| Formula | Space group | System | Theory | Remark | Result | observed |
|---|---|---|---|---|---|---|
| Pt3TeSe5 | R3 | - | r2SCAN+D3(BJ) | without LO-TO splitting | ω_max(Γ) 218 cm-1 | - |
| As3PS6 | P21 | - | r2SCAN+D3(BJ)-ATM | - | mixing energy relative to As2S3 and P2S3 in the P21/c structure -1.132 meV/atom | - |
| hafnium indium carbide MAX phase | - | at 4 GPa | LDA | - | volume per atom 16.4 Å^3/atom | - |
| BiK2S3SeY | Pm | - | HSE06 | - | calculated band gap E_g 2.71 eV | - |
| IrNiPtTa | Pmmm | - | HSE06 | - | density of states N(E) averaged over approximately E_F ± 0.2 eV 0.174 states/eV per atom; average Fermi velocity 5.104 10⁵ m/s; Hill shear modulus 147.1 GPa; Young's modulus (Voigt–Reuss–Hill average) 378.5 GPa; polycrystalline Poisson's ratio ν (Hill average) 0.286; isotropic aggregate V_P 5.166 km s⁻¹ | - |
| powellite (calcium molybdenum oxide) | - | +2% biaxial strain in the (001) plane | SCAN | - | volume per atom 13.2 Å^3/atom | unstrained CaMoO4 (I41/a): volume 12.98 Å³/atom (diffraction) |
| AgCaGaZn | F-43m | on the lattice of CaMgAgGa | MS2 | - | density of states N(E) averaged over approximately E_F ± 0.2 eV 0.432 states/eV per atom; average Fermi velocity 7.921 10⁵ m/s | - |
| magnesium germanium nitride | R-3m | - | r2SCAN | - | Debye temperature (elastic) 850.5 K | - |
| Rh2PdAuNi4Ge4 | I4mm | +1.6% biaxial strain in the (001) plane | r2SCAN | - | density of states N(E) averaged over approximately E_F ± 0.4 eV 0.329 states/eV per atom; strain energy E_s 5.438 meV/atom; direction-averaged in-plane stress σ_ip (positive for tension) 3.846 GPa | - |
| CuLa2Ni2 | Immm | - | r2SCAN | - | ΔH_f -0.24 eV per atom | - |
| MoSi2-type Zr2Pd | I4/mmm | +4.5% shear strain between [110] and [001] | PBEsol | - | density of states N(E) averaged over approximately E_F ± 0.2 eV 0.672 states/eV per atom; average Fermi velocity 4.263 10⁵ m/s; strain energy E_s 8.309 meV/atom; shear stress σ_s 3.053 GPa | - |
| ordered KLaS0.5Se1.5 | P3m1 | - | evGW0@r2SCAN | - | calculated band gap E_g 3.70 eV | - |
| CHf2NNb2 | Cmmm | - | PET-OMAD-S (machine-learned potential) | - | Hill shear modulus 105.8 GPa; Young's modulus (Voigt–Reuss–Hill average) 271.3 GPa; polycrystalline Poisson's ratio ν (Hill average) 0.283; isotropic aggregate V_P 5.685 km s⁻¹; polycrystalline transverse sound velocity 3.129 km s⁻¹; Debye temperature (elastic) 425.1 K | - |
| ordered Na0.5Rb0.5SrCl3 | R3 | - | DD-r2SCANH | - | calculated band gap E_g 8.80 eV | - |
| LiMgO4V | Cmcm | - | MS1 | - | ΔH_f -2.63 eV per atom | - |
| Mo2Si4TaTi | Pmm2 | - | r2SCAN | - | density of states N(E) averaged over approximately E_F ± 0.2 eV 0.427 states/eV per atom | - |